With LDA, we obtain for Na₂Zn₃Te₄ (#215) a hole eff. mass (directional harmonic avg.) of 0.237 m0, a Voigt–Reuss–Hill shear modulus of 7.97 GPa, a modulus of elasticity (Hill average) of 22.35 GPa, a c11 of 52.80 GPa and a c12 of 30.43 GPa. With rev-vdW-DF2, we obtain for In₂SbF (#187) (at 4 GPa) a unit-cell parameter a of 3.204 Å, a c of 19.74 Å, a mass per unit volume of 7.009 g/cc, a mean nearest-neighbour distance of 2.757 Å, a minimum first-shell coordination distance d_min of In of 2.418 Å and a longest In bond length in the first coordination shell of 3.236 Å. Calculations on Gd₂Ni₁₄Sn₃ (#160) with PBE+U yield a unit-cell parameter a of 8.621 Å and a c of 12.56 Å. Calculations on ZrCd₂ (#139) (-3% biaxial strain in the (001) plane) with PBE yield a density of states N(E) averaged over approximately EF ± 0.2 eV of 0.687 states/eV per atom, an average Fermi velocity of 5.454 10⁵ m/s and an average in-plane stress (σxx + σyy)/2 (tensile > 0) of -2.482 GPa. Calculations on ordered Cd₀.₅Zn₀.₅SiO₃ (#146) (+2% uniaxial strain along [1-100]) with CHGNet 0.3.0 (machine-learned potential) yield a cell volume per atom of 10.8 Å3/atom. Calculations on SnPtS₄ (#164) with PBE0 yield a calculated minimum direct band gap of 2.829 eV. Calculations on NaAuTe (#194) (+1% uniaxial strain along [0001]) with B3LYP yield a calculated minimum direct band gap of 0.581 eV. With rev-vdW-DF2, we obtain for TaSnTe₄ (#187) a unit-cell parameter a of 3.701 Å, a c of 14.77 Å, a mass per unit volume of 7.677 g/cc, a mean nearest-neighbour distance of 2.945 Å, a minimum first-shell coordination distance d_min of Ta of 2.812 Å and a longest Ta bond length in the first coordination shell of 2.812 Å. Calculations on PbSnSeTe (#123) (+1.5% uniaxial strain along [100]) with r2SCAN yield a cell volume per atom of 31.2 Å3/atom. With HSE06@PBE, we obtain for 2H-WSSe a calculated VBM–CBM gap of 1.36 eV. Measurements on WSSe (P3m1) find an optical gap of 1.89 eV (film, 1 layer, 4 K, reflectance contrast and photoluminescence). Calculations on paraelectric LiNbO3 (R-3c) with mBJ yield a calculated minimum direct band gap of 3.475 eV. When LiNbO3 (R3c) is measured, the smallest direct gap is 3.8 eV (single crystal, optical absorption). With PET-OMat-S (machine-learned potential), we obtain for CdZnSe2 (P63mc) (+3% biaxial strain in the (0001) plane) a lowest optical-branch frequency at the BZ center (negative for an imaginary mode) of 32.44 cm⁻¹.